crystal  symmetry  system  lab value  theory  remark  result
Sr<sub>2</sub>Ni<sub>3</sub>Sb<sub>4</sub>  P-4m2  -  -  WC  -  mean density of states in a window of roughly ±0.2 eV centred on E<sub>F</sub> 0.498 states/eV per atom
MgPtGa  I4mm  -  -  revTPSS  -  average volume per atom 15.6 Å³ per atom
Ti<sub>3</sub>IrPd<sub>2</sub>Ge<sub>2</sub>Si  Amm2  -  -  MS-B86bl  -  formation energy -0.83 eV atom⁻¹
C<sub>6</sub>H<sub>16</sub>CoN<sub>10</sub>O<sub>8</sub>  P-1  (001) in-plane biaxial strain of +3.6%, no out-of-plane cell relaxation  -  r²SCAN+D3(BJ)  -  largest single-site spin moment (m<sub>max</sub>) 2.685 μB
Pb2LaNbO6  C2/m  -  -  r2SCAN  -  average electron effective mass 0.38 m₀
Ta3Y2S6  R32  -  -  PBEsol  -  formation energy -1.38 eV atom⁻¹
HfW<sub>2</sub>O<sub>8</sub>  P-3m1  (0001) in-plane biaxial strain of +2%, no out-of-plane cell relaxation  -  rev-vdW-DF2  -  calculated bandgap energy 3.62 eV
Na<sub>2</sub>Ba<sub>2</sub>UO<sub>2</sub>S<sub>4</sub>  P-1  uniaxially strained by +2.4% along [001]  -  PBEsol  -  orientationally averaged effective hole mass (harmonic average) 1.431 m₀; E<sub>strained</sub> − E<sub>unstrained</sub> 1.674 meV atom⁻¹; uniaxial normal stress (compression negative) 1.002 GPa
LaFBr<sub>2</sub>  R3m  -  -  HSE06+D3  -  calculated smallest valence-to-conduction band gap at the same k-point 5.218 eV; orientationally averaged effective hole mass (harmonic average) 1.019 m₀
Fe<sub>2</sub>C  I4/mcm  -  Fe2C (ε): saturation moment per atom 1.15 μB  rev-vdW-DF2  -  magnetization M 1.07 μB per atom
Nb<sub>2</sub>MnSe<sub>4</sub>  C2/m  in the ferromagnetic phase  -  AM05  -  mean density of states in a window of roughly ±0.4 eV centred on E<sub>F</sub> 0.507 states/eV per atom; spin polarisation near the Fermi level 11.22 %; largest single-site spin moment (m<sub>max</sub>) 3.790 μB
cubic CaSiO3 perovskite  Pm-3m  -4.5% uniaxial strain along [001]  -  r2SCAN  -  orientationally averaged effective hole mass (harmonic average) 0.895 m₀; E<sub>strained</sub> − E<sub>unstrained</sub> 19.70 meV atom⁻¹; uniaxial normal stress (compression negative) -15.90 GPa
Ba4SbTe2I  I4/mmm  -  -  PBEsol  doubtful  average electron effective mass 0.30 m₀
Li<sub>2</sub>SiO<sub>3</sub>  Cmc2<sub>1</sub>  uniaxially strained by +1.2% along [010]  -  rigid-ion Morse (force field)  -  E<sub>strained</sub> − E<sub>unstrained</sub> 0.449 meV atom⁻¹; uniaxial normal stress (compression negative) 1.206 GPa
B3N2As  Fmm2  -  -  rev-vdW-DF2  -  formation energy -0.30 eV atom⁻¹
GeCl<sub>2</sub>F<sub>2</sub>  Fdd2  -  -  DD-r²SCANH  -  calculated smallest valence-to-conduction band gap at the same k-point 8.990 eV
TaMoCo<sub>4</sub>  P-3m1  -  -  PBEsol  -  C<sub>44</sub> 92.05 GPa; ν<sub>H</sub> 0.306; v<sub>L</sub> (polycrystal) 6.060 km/s; v<sub>t</sub> (polycrystal) 3.204 km/s; Debye temperature from elastic constants 467.1 K
NaSr<sub>2</sub>Pb<sub>2</sub>B<sub>3</sub>N<sub>6</sub>  Fmmm  -  -  AM05  doubtful  orientationally averaged effective hole mass (harmonic average) 0.551 m₀
Fe<sub>10</sub>SnSi  C2/m  -  -  SevenNet-l3i5 (machine-learned potential)  -  formation energy -0.09 eV atom⁻¹
Hf<sub>3</sub>TiC<sub>2</sub>S<sub>2</sub>  P-3m1  (0001) in-plane biaxial strain of +1.2%  -  r2SCAN  -  mean in-plane normal stress in the tension-positive convention 4.354 GPa
CrSiO3  Pmma  -  -  r²SCAN+rVV10  not the ground state  largest single-site spin moment (m<sub>max</sub>) 3.690 μB
Mo<sub>4</sub>CrMn<sub>3</sub>  P4/mmm  -  -  PBEsol  doubtful  magnetization M 0.02 μB per atom
Cu<sub>2</sub>VSeS<sub>3</sub>  Cm  -  -  LDA+U  -  mean density of states in a window of roughly ±0.2 eV centred on E<sub>F</sub> 0.643 states/eV per atom
ScMnGe  I4/mmm  -  -  HISS  -  calculated bandgap energy 0.00 eV
Fe<sub>7</sub>Pt  I4/mmm  -  -  EAM (force field)  -  lowest optical phonon frequency at Γ (imaginary shown as negative) 129.2 cm-1
W<sub>3</sub>PtS<sub>6</sub>Se<sub>2</sub>  P3m1  -  -  HSE06  -  mean density of states in a window of roughly ±0.4 eV centred on E<sub>F</sub> 0.233 states/eV per atom
MnB<sub>2</sub>  P6/mmm  -  volume 7.93 Å³/atom (diffraction)  r2SCAN  -  average volume per atom 7.9 Å³ per atom
MgGeSe<sub>3</sub>  Pnma  -  -  PBEsol  -  mean density of states in a window of roughly ±0.4 eV centred on E<sub>F</sub> 0.354 states/eV per atom
CaSr<sub>3</sub>Pd  I4mm  -  -  PET-MAD-S 1.6 (machine-learned potential)  without LO-TO splitting  maximum zone-center phonon frequency (no LO-TO splitting) 163 cm-1
VS<sub>2</sub>  Pa-3  up-up-down-down antiferromagnetic order  -  PBEsol  -  largest single-site spin moment (m<sub>max</sub>) 2.153 μB; E − E(FM start) 61.91 meV per V atom
ScRhSnAl4  P4/mmm  -0.5% biaxial strain in the (100) plane  -  SevenNet-l3i5 (machine-learned potential)  -  average volume per atom 18.1 Å³ per atom
TaCo2Al5  I4/mmm  at 6 GPa  -  PBEsol  -  average volume per atom 13.0 Å³ per atom